Cd-Hg compound CdHg (P-6m2, #187) by DFT-PBE -> DOS within ~0.2 eV of E<sub>F</sub> 0.313 states/eV per atom, average electron speed at the Fermi level 12.13 10⁵ m/s
HgCdSeTe (P3m1, #156) by hybrid DFT (HSE06) -> calculated VBM–CBM gap 0.34 eV
magnesium cadmium mercury selenide MgCd<sub>2</sub>HgSe<sub>4</sub> (Pmm2, #25) by MACE-MPA-0 (machine-learned potential) -> mean atomic volume 29.7 Å³ per atom
HfGeSi<sub>4</sub>O<sub>12</sub> (C2, #5) by DFT-PBEsol -> electron effective mass m* 0.63 m_e
In<sub>2</sub>Cu<sub>2</sub>SeS<sub>3</sub> (C2, #5) by DFT-PBEsol -> Hill-averaged shear modulus G<sub>H</sub> 25.59 GPa, aggregate Young's modulus Y (VRH) 68.69 GPa, Poisson's ratio (Voigt–Reuss–Hill average) 0.342, longitudinal sound velocity v<sub>l</sub> (polycrystalline) 4.561 km s⁻¹, polycrystalline shear wave velocity 2.234 km s⁻¹, θ<sub>D</sub> from elastic constants 268.5 K
Co-Cu-Al compound Co<sub>2</sub>CuAl<sub>2</sub> (R-3m, #166), (0001)-plane biaxial strain: -3.6% by DFT-PBE (remark: doubtful) -> total energy per atom referenced to zero strain 32.52 meV atom⁻¹, mean in-plane stress σ<sub>∥</sub> (positive = tensile) -11.12 GPa
Ti<sub>2</sub>SSe<sub>3</sub> (P3m1, #156), constrained to the Mo<sub>2</sub>SSe<sub>3</sub> lattice by PBE+D3(BJ) -> DOS within ~0.2 eV of E<sub>F</sub> 0.371 states/eV per atom
cubic perovskite lead metastannate (Pm-3m, #221) by DFT-PBE -> mean atomic volume 13.9 Å³ per atom; vs experiment: PbSnO3 (Fd-3m): volume 15.39 Å³/atom (diffraction)
SnMg<sub>2</sub>SiO<sub>6</sub> (R3, #146) by DFT-PBE -> enthalpy of formation -2.33 eV per atom
tungsten molybdenum oxide WMoO<sub>6</sub> (Amm2, #38), (001)-plane biaxial strain: -1% by DFT-PBE -> mean atomic volume 14.3 Å³ per atom
NbNO (I4<sub>1</sub>md, #109), 16 GPa by DFT-PBE -> volume change -8.150 %
Zn3In2 (R-3m) by DFT-PBE -> mass density 6.540 g/cm^3, mean nearest-neighbour (NN) spacing 2.734 Å, a 4.267 Å, average Zn-site bond length (first coordination sphere) 2.975 Å
A15 PtTi<sub>3</sub> by SevenNet-l3i5 (machine-learned potential) -> enthalpy of formation -0.69 eV per atom
GeSi<sub>5</sub> (P3m1, #156), (0001)-plane biaxial strain: +1.5% by optB88-vdW -> total energy per atom referenced to zero strain 5.793 meV atom⁻¹, mean in-plane stress σ<sub>∥</sub> (positive = tensile) 2.877 GPa
hafnium tantalum oxide HfTa<sub>3</sub>O<sub>8</sub> (R-3, #148), 1.5 GPa by DFT-PBEsol -> a 7.270 Å, c lattice constant 8.440 Å, mass density 10.95 g/cm^3, mean nearest-neighbour (NN) spacing 2.035 Å, smallest first-neighbour distance of tantalum 2.014 Å, distance from tantalum to the furthest atom in its first coordination sphere 2.099 Å
FeSi-type cobalt monosilicide by PET-OMat-S+D3(BJ) (machine-learned potential) -> mean atomic volume 10.5 Å³ per atom
VCuO4 (Imma), +1% uniaxial strain along [001] by DFT (LDA) -> mean atomic volume 10.1 Å³ per atom
Co-Pt-Ni compound CoPtNi (Imm2, #44), uniaxial [100] strain of +1.5% by CHGNet 0.3.0 (machine-learned potential) -> total energy per atom referenced to zero strain 1.064 meV atom⁻¹, uniaxial tensile stress (negative in compression) 1.788 GPa
yttrium tantalum niobium oxide Y<sub>2</sub>TaNbO<sub>8</sub> (C2, #5) by DFT (r2SCAN) -> electron effective mass m* 3.25 m_e
cubic BaTiO3 (Pm-3m), +3.6% shear strain between [001] and [110] by GW (G₀W₀@LDA) -> calculated VBM–CBM gap 2.91 eV; vs experiment: unstrained BaTiO3 (Pm-3m): band gap 3.41 eV (thermal gap from high-temperature equilibrium conductivity (above 600 C), conductivity minimum vs PO2)
BaHgF2Cl2 (R-3m) by DFT-PBEsol -> lowest zone-center optical phonon frequency (negative if imaginary) -118.1 cm^-1
scandium indium nitride ScInN<sub>2</sub> (P4/mmm, #123) by GW (G₀W₀@PBEsol) -> calculated VBM–CBM gap 1.10 eV
platinum telluride PtTe (P4<sub>2</sub>/mmc, #131) by DFT (r2SCAN) -> mean atomic volume 26.6 Å³ per atom; vs experiment: PtTe (P63/mmc): volume 19.93 Å³/atom (diffraction)
Ti-V compound TiV<sub>2</sub> (Fd-3m, #227), uniaxial [111] strain of +0.75% by DFT (r2SCAN) -> mean atomic volume 14.9 Å³ per atom
Mn-Fe-Ni compound MnFe<sub>2</sub>Ni<sub>9</sub> (P-3m1, #164) by SevenNet-l3i5 (machine-learned potential) (remark: without LO-TO splitting) -> ω<sub>max</sub>(Γ) 279 cm^-1
hafnium zirconium oxide HfZr<sub>2</sub>O<sub>6</sub> (I4/mmm, #139), 3 GPa by GLLB-SC -> calculated lowest direct band-gap energy E<sub>dir</sub> 6.351 eV
HfZr<sub>2</sub>SiO<sub>8</sub> (I-4, #82) by MACE-MPA-0+D3(BJ) (machine-learned potential) -> enthalpy of formation -3.47 eV per atom
GeBiSb3Te7 (P3m1), -1.2% biaxial strain in the (0001) plane by DFT (r2SCAN) -> calculated VBM–CBM gap 0.27 eV
beta-Mg3As2 (P-3m1), +2% biaxial strain in the (10-10) plane by DFT-PBEsol (remark: doubtful) -> static dielectric constant 27.1
WS3 (P4/ncc) by DFT-PBE -> ΔE (vs. P6/mmm phase) -272.6 meV atom⁻¹
SnSb<sub>2</sub>Te<sub>4</sub> (I-4m2, #119), uniaxial [001] strain of -1% by DFT-PBEsol -> mean atomic volume 32.3 Å³ per atom; vs experiment: unstrained SnSb2Te4 (R-3m): volume 31.94 Å³/atom (diffraction)
Ni<sub>2</sub>La<sub>3</sub>B<sub>2</sub>N<sub>3</sub> (I4/mmm, #139), (001)-plane biaxial strain: -1.2% by DFT-PBEsol -> DOS within ~0.2 eV of E<sub>F</sub> 0.404 states/eV per atom, total energy per atom referenced to zero strain 3.474 meV atom⁻¹, mean in-plane stress σ<sub>∥</sub> (positive = tensile) -3.200 GPa